DFT results

We ran r2SCAN+U on Rb5Ni2Pd3F15 [P4/mmm] and found that its maximum local magnetic moment is 1.73 μB and its spontaneous magnetization is 0.00 T. We ran DFT-HSE06 on trigonal hafnium selenite [#147] and found that its theoretical energy band gap is 5.20 eV. When monoclinic Ra7O4I6 [#12] is calculated with r2SCAN+rVV10, the atomic volume is 36.7 Å³/atom. When PbMo6S8 (R-3) is measured, the volume is 18.63 Å³/atom (diffraction). We ran DFT-r2SCAN on lead molybdenum sulfide Chevrel phase and found that its atomic volume is 19.2 Å³/atom. We ran r2SCAN+rVV10 on trigonal Sn2SeCl2 [#164] and found that its enthalpy of formation is -0.83 eV/atom. We ran DFT-r2SCAN on trigonal ZrHf2O6 [#164] and found that its theoretical energy band gap is 4.05 eV. We ran DFT-r2SCAN on hexagonal NbU3Sb5 [#193] (remark: the magnetic order is undecided) and found that its maximum local magnetic moment is 2.59 μB, its spontaneous magnetization is 0.17 T, its magnitude of the spin polarization at the Fermi level is 23 % and its energy advantage of parallel spin alignment over the best alternative arrangement is -4 meV per magnetic atom. When monoclinic Os7Ta11Gd2 [#10] is calculated with DFT-r2SCAN, the maximum local magnetic moment is 7.05 μB, the spontaneous magnetization is 0.47 T, the magnitude of the spin polarization at the Fermi level is 3 % and the energy advantage of parallel spin alignment over the best alternative arrangement is 0.0 meV per magnetic atom. We ran r2SCAN+U+rVV10 on Rb2NbVBr6 [P-6m2] and found that its enthalpy of formation is -1.43 eV/atom. When orthorhombic Zn2PbO4 [#74] is calculated with DFT-r2SCAN, the enthalpy of formation is -1.32 eV/atom. When monoclinic RuCrSb4 [#10] is calculated with r2SCAN+rVV10, the maximum local magnetic moment is 2.95 μB, the spontaneous magnetization is 0.00 T, the magnitude of the spin polarization at the Fermi level is 0.0 % and the energy advantage of parallel spin alignment over the best alternative arrangement is -75 meV per magnetic atom. We ran r2SCAN+U on hexagonal thallium cobalt trichloride [#194] and found that its crystallographic density D_x is 4.96 g cm⁻³ and its E_compound − E_competing phases is 14 meV/atom. Experiment gives ZrNi2 (Fd-3m) a volume of 13.78 Å³/atom (diffraction). When ZrNi2 [Fd-3m] is calculated with DFT-PBE, the atomic volume is 14.1 Å³/atom. When monoclinic B2CN2 [#6] is calculated with DFT-HSE06, the theoretical energy band gap is 1.43 eV. When Nb2O5 (phase not stated) is measured, the density is 4.55 g/cm³ and the cohesive energy is 6.85 eV per atom (atomization enthalpy at 298 K, from measured heats, thermochemical cycle). We ran DFT-r2SCAN on Nb2O5 [Cmmm] (no spin) and found that its crystallographic density D_x is 4.56 g cm⁻³ and its atomization energy per atom is 6.73 eV/atom. When PaO2Cl [Cmcm] is calculated with r2SCAN+rVV10, the theoretical energy band gap is 2.51 eV. Experiment gives CoAs2 (P21/c) a band gap of 0.35 eV (thermal gap, approximate). We ran DFT-HSE06 on monoclinic cobalt diarsenide [#14] and found that its theoretical minimum direct band gap is 0.40 eV. We ran DFT-r2SCAN on orthorhombic FeLu3O6 [#38] and found that its enthalpy of formation is -3.29 eV/atom. We ran DFT-PBE on AlZr2Te2 [I4/mmm] and found that its crystallographic density D_x is 6.43 g cm⁻³, its E_compound − E_competing phases is 213 meV/atom, its atomization energy per atom is 4.72 eV/atom and its electronic DOS g(E_F) is 0.90 per eV per atom. When Bi2Se3 (tetradymite, R-3m) is measured, the band gap is 0.27 eV (298 K). When orthorhombic bismuth selenide is calculated with DFT-HSE06, the theoretical minimum direct band gap is 1.54 eV. When trigonal Mo4Te5Se3 [#156] is calculated with HSE06 with spin-orbit coupling, the theoretical energy band gap is 0.16 eV. When monoclinic BeLi4B2N4 [#3] is calculated with DFT-r2SCAN, the enthalpy of formation is -0.97 eV/atom. We ran DFT-r2SCAN on tetragonal Ir4EuB4 [#86] and found that its crystallographic density D_x is 13.80 g cm⁻³, its E_compound − E_competing phases is -24 meV/atom, its atomization energy per atom is 6.74 eV/atom and its electronic DOS g(E_F) is 0.63 per eV per atom. When orthorhombic PtMnMg [#62] is calculated with DFT-r2SCAN, the enthalpy of formation is -0.60 eV/atom.